Computed values

When InAlBAs3 (Pm, monoclinic) (56% unlike-species pairs, Pm ordering) is calculated with PET-MAD-S 1.6 (machine-learned potential), the atomic volume is 21.1 A^3/atom.
We ran MACE-MPA-0 (machine-learned potential) on RhMn (Pm-3m, cubic) (remark: not the ground state; doubtful: the cell's symmetry or starting geometry may have kept it from a lower structure) and found that its atomic volume is 14.2 A^3/atom. Experiment gives it a volume of 14.10 Å³/atom (diffraction).
When Mn3Zn11 (Immm) (-1% biaxial strain in the (001) plane) is calculated with PBEsol, the atomic volume is 13.7 A^3/atom.
We ran MACE-MPA-0 (machine-learned potential) on Lu6Bi2O (Fm-3m, cubic) and found that its atomic volume is 23.5 A^3/atom.
We ran MACE-MPA-0 (machine-learned potential) on tantalum trioxide (Pm-3m, cubic) and found that its atomic volume is 15.7 A^3/atom.
When α-elemental boron is calculated with MACE-MPA-0 (machine-learned potential), the atomic volume is 7.2 A^3/atom. In experiments on it, the volume is 7.32 Å³/atom (diffraction).
We ran PBEsol on Li4Sr4As3P (Pm, monoclinic) (at 2 gigapascals) and found that its atomic volume is 21.2 A^3/atom.
When CrRuFe2 (P4/mmm, tetragonal) is calculated with revTPSS (remark: doubtful), the atomic volume is 11.6 A^3/atom.